{"formula": "rhombohedral Al2 Mg1 O4", "sg": "R3m", "case": "-1.5% biaxial strain in the (0001) plane", "xc": "GGA-PBE", "static dielectric constant κ": 8.6, "measured": "unstrained Al2 Mg1 O4 (spinel, Fd-3m): static permittivity 8.6"}
{"formula": "Be2YN2Cl", "sg": "P-6m2", "case": "+0.8% biaxial strain in the (0001) plane", "xc": "DFT-LDA", "me* [mₑ]": 1.05}
{"formula": "Sr2CaTa3O9", "sg": "P4/mmm", "xc": "PW91", "remark": "doubtful", "density of states N(E) averaged over approximately EF ± 0.4 eV [states/eV per atom]": 0.222}
{"formula": "L12 ScIn3", "xc": "DFT-LDA", "density of states N(E) averaged over approximately EF ± 0.2 eV [states/eV per atom]": 0.500}
{"formula": "monoclinic In1 N4 Sc1 Y2", "sg": "P2/m", "case": "-2.4% biaxial strain in the (001) plane", "xc": "GGA-PBE", "me* [mₑ]": 0.27}
{"formula": "rhombohedral Cl6 Gd1 Na3", "sg": "R-3", "xc": "PBE+U", "ΔHf [eV per atom]": -2.39}
{"formula": "cubic Sn", "sg": "Pm-3m", "xc": "MS2", "remark": "doubtful", "density of states N(E) averaged over approximately EF ± 0.4 eV [states/eV per atom]": 0.542}
{"formula": "anti-K2NiF4-type Sr4P2O", "case": "+1.5% biaxial strain in the (001) plane", "xc": "GGA-PBE", "me* [mₑ]": 0.30}
{"formula": "HfNb7N8", "sg": "P2/m", "xc": "PET-OMat-S (machine-learned potential)", "bulk elastic modulus [GPa]": 278}
{"formula": "trigonal Mo1 S1 Se3 W1", "sg": "P3m1", "xc": "GGA-PBE", "hole eff. mass (directional harmonic avg.) [mₑ]": 0.915}
{"formula": "trigonal Cd1 Se4 Y2", "sg": "P3m1", "case": "at 1 GPa", "xc": "GGA-PBEsol", "atomic volume [Å3/atom]": 32.0}
{"formula": "hexagonal Mo1 S2 Te2 W1", "sg": "P-6m2", "case": "+2.25% shear strain between [11-20] and [0001]", "xc": "r2SCAN+rVV10", "total energy per atom referenced to zero strain [meV/atom]": 0.576, "τ_shear [GPa]": 0.378}
{"formula": "WC-type ZrS", "xc": "GFN1-xTB (tight binding)", "atomic volume [Å3/atom]": 19.9, "measured": "ZrS (P4/nmm): volume 19.88 Å³/atom (diffraction)"}
{"formula": "Bi1 Sb3 Te6", "case": "nanosheet", "xc": "PW91", "electron affinity [eV]": 4.31}
{"formula": "ScInN2", "sg": "P4/mmm", "xc": "DFT-LDA", "atomic volume [Å3/atom]": 11.7}
{"formula": "Ni4SiGe3", "sg": "Pm", "xc": "r2SCAN meta-GGA", "remark": "doubtful: it includes the strain energy of another functional's geometry", "ΔHf [eV per atom]": -0.32}
{"formula": "alpha-quartz SiO2", "sg": "P3221", "xc": "PET-OMAD-S+D3(BJ) (machine-learned potential)", "atomic volume [Å3/atom]": 12.3, "measured": "volume 12.58 Å³/atom (diffraction)"}
{"formula": "AlB2-type NbB2", "sg": "P6/mmm", "case": "+2% uniaxial strain along [0001]", "xc": "r2SCAN meta-GGA", "atomic volume [Å3/atom]": 9.3}
{"formula": "tetragonal Bi1 In1 Pt6", "sg": "P4/mmm", "case": "-0.75% uniaxial strain along [001]", "xc": "SevenNet-0 (machine-learned potential)", "atomic volume [Å3/atom]": 17.4}
{"formula": "SnPbSTe", "sg": "Pmn21", "case": "-2% biaxial strain in the (010) plane", "xc": "rev-vdW-DF2", "total energy per atom referenced to zero strain [meV/atom]": 6.454, "average in-plane stress (σxx + σyy)/2 (tensile > 0) [GPa]": -1.688}
{"formula": "rhombohedral As1 Br1 Cd2", "sg": "R3m", "xc": "PBE+D3(BJ)", "ΔHf [eV per atom]": -0.32}
{"formula": "WSbCl", "sg": "P-6m2", "xc": "rev-vdW-DF2", "density of states N(E) averaged over approximately EF ± 0.2 eV [states/eV per atom]": 0.768}
{"formula": "cubic Au1 Sn3", "sg": "Fm-3m", "xc": "GGA-PBE", "density of states N(E) averaged over approximately EF ± 0.2 eV [states/eV per atom]": 0.474}
{"formula": "orthorhombic ordered Hf0.25Zr0.75O2", "sg": "Amm2", "xc": "GGA-PBEsol", "lattice parameter a [Å]": 3.579, "unit-cell edge length b [Å]": 7.155, "lattice constant c [Å]": 10.33, "density [g cm⁻³]": 7.285, "mean nearest-neighbor separation [Å]": 2.071, "d_min(Zr–first shell) [Å]": 2.074}